compound  space group  case  method  result  expt.
rocksalt ferrous oxide  -  uniaxial strain ∥ [111]: +4.5%, transverse dimensions constant  GGA-PBEsol  density of states within about 0.2 eV of the Fermi energy 0.687 states/eV per atom; average vF 2.799 10⁵ m/s; electron spin polarization in an energy window around EF -98.77 %; maximum site-projected spin moment 3.611 Bohr magnetons; uniaxial tensile stress (negative in compression) 10.69 GPa  FeO (Fm-3m): ordered moment = 4.03 μB (for Fe, for the composition Fe₀.₉₉O, at 8 K, by neutron diffraction, on a powder)
Mg2CuZnS4  P4mm  -  GGA-PBEsol  density of states within about 0.2 eV of the Fermi energy 0.357 states/eV per atom  -
ScCu2PS2  I4/mmm  -2% [100] uniaxial strain  optB86b-vdW  density of states within about 0.2 eV of the Fermi energy 0.722 states/eV per atom  -
MnNiO2  I4_1/amd  -  GGA-PBE  density of states within about 0.2 eV of the Fermi energy 0.609 states/eV per atom; electron spin polarization in an energy window around EF -0.31 %; maximum site-projected spin moment 4.107 Bohr magnetons  -
Hf2Ag  I4/mmm  +3% equibiaxial strain in (001)  GGA-PBEsol  density of states within about 0.2 eV of the Fermi energy 0.433 states/eV per atom; average vF 4.220 10⁵ m/s; strain energy per atom 13.90 meV atom⁻¹; mean in-plane stress σ∥ (positive = tensile) 3.582 GPa  -
thallium phosphide  Pm-3m  -  LDA  density of states within about 0.2 eV of the Fermi energy 0.609 states/eV per atom  -
Ge2SiC  Pmm2  -1% uniaxial strain along [010]  RPBE  density of states within about 0.2 eV of the Fermi energy 0.232 states/eV per atom; average vF 9.201 10⁵ m/s  -
L12 Ni3Mn  -  -  WC  density of states within about 0.2 eV of the Fermi energy 1.084 states/eV per atom; electron spin polarization in an energy window around EF 7.04 %; maximum site-projected spin moment 3.136 Bohr magnetons  ordered moment = 3.15 μB (for Mn, atomically ordered alloy, approximate value)